Calculated properties

RbCdScN2 (P-4m2), on the lattice of RbMgScN2 by B3LYP => calculated lowest direct bandgap 2.756 eV
SnS2 (I-42d) by PBE0@PBE => calculated lowest direct bandgap 3.261 eV; vs experiment: SnS2 (CdI2 type (C6), P-3m1): smallest direct gap = 2.88 eV (direct transition, optical absorption)
Cs4ClBr3 (Cmmm, orthorhombic), under biaxial strain of -0.5% in the (001) plane by DFT (PBE) => calculated lowest direct bandgap 4.410 eV
Sc4AlN5 (I4/mmm, tetragonal), at p = 10 GPa by hybrid DFT (HSE06) => calculated lowest direct bandgap 1.011 eV
ScGa2AlO6 (R3, rhombohedral) by AM05 => calculated lowest direct bandgap 3.853 eV
Li2VNbO6 (R3, rhombohedral), cell parameters taken from Li2TaNbO6 by DFT (PBE) => calculated lowest direct bandgap 2.762 eV
Zr3Si5C8 (P3m1, trigonal), ε_[0001] = +2%, uniaxial by DFT (PBE) => calculated lowest direct bandgap 0.817 eV
InGa3P3Sb (Pmm2, orthorhombic), ε_[100] = +2.4%, uniaxial by DFT (r2SCAN) => calculated lowest direct bandgap 0.314 eV
sinoite (Si2N2O), ε_[100] = -1%, uniaxial by DFT (LDA) => calculated lowest direct bandgap 5.644 eV
SnGeSi2O8 (Pm), +2% biaxial strain in the (010) plane, other dimensions held by GW (G0W0@PBE) => calculated lowest direct bandgap 3.526 eV
LaScIn2O6 (R32, rhombohedral) by DFT (PBE) => calculated lowest direct bandgap 3.027 eV
SnO2 (P6222) by RPBE+D3 => calculated lowest direct bandgap 1.903 eV; vs experiment: SnO2 (tetragonal, P42/mnm): band gap = 3.6 eV
Zr3Ge3N8 (R3), -1% biaxial strain in the (0001) plane by HSE06@PBE => calculated lowest direct bandgap 3.562 eV
alpha-quartz SiO2 by PBE+D3(BJ) => calculated lowest direct bandgap 7.058 eV; vs experiment: SiO2 (P42/mnm): optical gap = 8.75 eV (single crystal, 290 K, optical absorption threshold)
Ge2SSe (Pmn21, orthorhombic), (010)-plane biaxial strain: +1.6%, cell clamped out of plane by PBE0@PBE => calculated lowest direct bandgap 2.359 eV; vs experiment: unstrained Ge2SSe (alloy, Pnma): smallest direct gap = 1.38 eV (polarised absorption and photoreflectance)
InSbS3, nanosheet by hybrid DFT (HSE06) => calculated lowest direct bandgap 2.003 eV
K3TaO8 (I-42m) by WC => calculated lowest direct bandgap 3.317 eV
Rb2YCuCl6 (Fm-3m, cubic) by hybrid DFT (HSE06) => calculated lowest direct bandgap 4.479 eV
Ba2ZnAs2 (Ibam) by HSE06@PBE => calculated lowest direct bandgap 1.317 eV
WMoS4 (P-6m2) by HSE06@PBE => calculated lowest direct bandgap 1.933 eV; vs experiment: WMoS4 (alloy, P63/mmc): smallest direct gap = 1.85 eV (photoluminescence)
SnSi5C6 (P3m1), +2.25% biaxial strain in the (0001) plane by DFT (PBE) => calculated lowest direct bandgap 2.522 eV
ZnS (P63mc, hexagonal), cell parameters taken from ZnSe by DFT (PBEsol) => calculated lowest direct bandgap 1.290 eV; vs experiment: unstrained ZnS (sphalerite, F-43m): band gap = 3.6 eV (at Γ)
PbSnAs2 (R3m) by HSE06@PBE (remark: doubtful: the step to a band edge, which was taken from another method's bands, may not hold here) => calculated lowest direct bandgap 0.805 eV
GaAlB2N4 (Cm, monoclinic), under biaxial strain of -3% in the (100) plane by DFT (PBEsol) => calculated lowest direct bandgap 3.822 eV